Simulation summary

At the PBE+D3(BJ) level, Zn2Sn2Se3Te3 (space group Cm) shows a calculated energy gap of 0.00 eV.
At the HSE06 level, the point defect H_i^{0} in Rb3CuO2 (space group #14) (cell size N_atoms = 24) (remark: doubtful: the run may have ended in a false, metastable or unconverged electronic or spin state) shows a calculated widest gap in the density of states around EF of 2.244 eV, a calculated HOMO-LUMO energy gap ΔEHL of 0.000 eV, a cell spin magnetic moment of 0.000 Bohr magnetons and a largest local spin magnetic moment μ_spin of 0.000 Bohr magnetons.
Experiment gives SiO2 (phase not stated) an electron affinity of 0.9 eV. At the PBE+D3(BJ) level, the (0001) surface of α-quartz SiO2 (space group P3121) (9.1 Å film) shows a conduction band minimum below the vacuum level of 4.68 eV.
At the PBEsol level, a (001)-oriented slab of hafnium oxide (HfO2) (thickness ~10 Å, Se replacing the outermost O atoms) shows an IP of 6.26 eV.
According to PBEsol, the point defect V_Sb^{0} (next to 3 Al and 1 In) in In2AlSb3 (space group #156) (cell size N_atoms = 24) has an average outward relaxation of the first-neighbor shell around the defect of -0.379 Å and a greatest distance moved by any host atom of 1.399 Å.
At the PBEsol level, C11b HfPd2 shows a mean density of states in a window of roughly ±0.2 eV centred on EF of 0.625 states/eV per atom.
Experimentally, TiSi2 (Fddd) has a formation enthalpy of -160 kJ/mol (mass spectrometry). At the PBE level, C49 titanium disilicide shows an E_form of -0.56 eV atom⁻¹.
At the WC level, a (001)-oriented FeB-type titanium monosilicide surface (space group #62) (12.5 Å thick film) (remark: doubtful: it includes the strain energy of another functional's geometry) shows a surface energy per unit area of 2.65 J/m².